Simulation summary

Formula  Space group  System  Method  Remark  Result  experimental value
wurtzite AlAs  P63mc  (11-20) surface, 8.0 Å film  RPBE  -  ionization energy 5.32 eV  AlAs (F-43m): ionisation energy = 6 eV
InAlS3  R32  -  DFT (PBEsol)  -  hole mass (harmonic mean over directions) 0.654 m_e  -
anti-NiAs-type niobium nitride(10-10)  -  d_slab = 7.7 Å  DFT (PBE)  -  work function 3.06 eV  NbN (phase not stated): work function = 3.92 eV
B2 FeCo  -  -  PET-OMat-S (machine-learned potential)  -  formation energy -0.06 eV/atom  -
Hf5ZrC6  No. 12  -  DFT (PBEsol)  -  lattice constant a 16.96 Å; lattice constant b 3.265 Å; lattice constant c 5.652 Å  -
MoVS3Se  No. 156  neutral S vacancy (Vac_S) (site 3 of 3), 24 atoms/cell  PBE+D3(BJ)  -  mean outward shift of the defect site's first shell of neighbours -0.022 Å; largest shift of a host atom 0.033 Å  -
CsRbGa2S4  No. 5  -  SevenNet-0+D3(BJ) (machine-learned potential)  -  volume 29.2 Å³/atom  -
Sn3PtSe8  No. 12  -  GLLB-SC  -  mean electron effective mass 0.37 m_e  -
low cristobalite (silica)  -  (001)-oriented surface, d_slab = 7.1 Å  r2SCAN meta-GGA  -  electron affinity 4.35 eV  SiO2 (amorphous): electron affinity = 0.9 eV (298 K)
β-zirconium nitride chloride  -  2D slab, 2 ML  r2SCAN meta-GGA  -  mean electron effective mass 0.54 m_e  -
lacunar spinel GaTa4Se8(001)  -  d_slab = 5.2 Å  r2SCAN meta-GGA  -  density of states within about 0.2 eV of the Fermi level 0.618 states/eV per atom  -
TiTaWN3  P3m1  neutral O interstitial, 24-atom cell  r2SCAN meta-GGA  doubtful: the average over energy may be far from the value at the Fermi level itself, and can even change the other way  density of states within about 0.4 eV of the Fermi level 0.228 states/eV per atom  -
TaSnSe4  No. 10  2D slab, 2 ML  PBE+D3(BJ)  -  mean distance to the nearest neighbour 2.611 Å; height between the outermost atoms 9.121 Å; mean spacing of the layers 5.953 Å  -
KFe2As2  No. 139  -  PET-OMat-S (machine-learned potential)  -  volume 20.0 Å³/atom  -
WSSe  Pm  sheet, 2 layers  PBE+D3(BJ)  doubtful  electron affinity 3.72 eV  -
LaTaO4  C2/c  neutral La vacancy, 24-atom cell, from the pure elements  vdW-DF-C09  doubtful: it includes the strain energy of another functional's geometry  formation energy 14.76 eV  -
Co2P  Pnma  (010) surface, 5.2 Å film  DFT (PBEsol)  -  density of states within about 0.2 eV of the Fermi level 1.328 states/eV per atom  -
MnCoNi2  No. 47  -  DFT-LDA  not the ground state  mean Fermi velocity 1.824 10⁵ m/s; spin polarisation near the Fermi level 6.10 %; largest spin moment on one atom 1.603 μB  -
Pd2GeSi  P21  (001) surface, 16.1 Å film  DFT (PBE)  doubtful: the cells may differ in a second way, such as a distortion that only some of them made, so their differences needn't come from the stated change  density of states within about 0.2 eV of the Fermi level 0.349 states/eV per atom  -
TiGeO4  No. 113  -  rigid-ion Morse (force field)  -  volume 9.9 Å³/atom  -
NbWS2Se2  No. 8  -  r2SCAN+D3(BJ)-ATM  -  calculated band gap 0.00 eV  -
ordered CoGe0.5Si0.5(001)  No. 4  d_slab = 9.1 Å  DFT (PBEsol)  -  work function 4.60 eV  -
CsTl3Pb4Br12  No. 6  -  revPBE  -  mean electron effective mass 0.49 m_e  -
Sc2O3 (scandium oxide)  No. 167  -  DFT (PBEsol)  -  volume 11.5 Å³/atom  Sc2O3 (Ia-3): volume = 11.96 Å³/atom (diffraction)
Cu2Sb-type manganese aluminum germanide(001)  No. 129  d_slab = 17.5 Å  r2SCAN meta-GGA  -  net magnetic moment 0.91 μB/atom  -
MgZnO2  P3m1  (11-20) surface, 8.2 Å film  DFT (PBE)  -  mean distance to the nearest neighbour 1.944 Å; distance between the film's outermost nuclei 6.645 Å; shortest distance between two atoms 1.887 Å  -
NaC  I41/acd  (110) surface, 12.0 Å film  HSE06@PBE  -  electron affinity 1.43 eV  -
2H-SiC  P63mc  (11-20) surface, 6.2 Å film, hydrogen-capped  WC  doubtful: it includes the strain energy of another functional's geometry  surface energy relative to the bulk and H2 molecules -0.040 J/m²  -
TiVSi4  P2/c  neutral Ti vacancy, 24-atom cell  DFT-LDA  -  mean outward shift of the defect site's first shell of neighbours -0.040 Å; largest shift of a host atom 0.135 Å  -
NbSeSBr2  No. 2  -  PET-OMat-S+D3(BJ) (machine-learned potential)  -  bulk modulus 27 GPa  -
TiNiAl4  No. 38  neutral interstitial C (C_i), 36 atoms/cell  TPSS  -  density of states within about 0.4 eV of the Fermi level 0.459 states/eV per atom  -
ZrSnS4  No. 10  -  r2SCAN+D3(BJ)  doubtful: the gap is so narrow that the bands may be inverted  hole mass (harmonic mean over directions) 0.643 m_e  -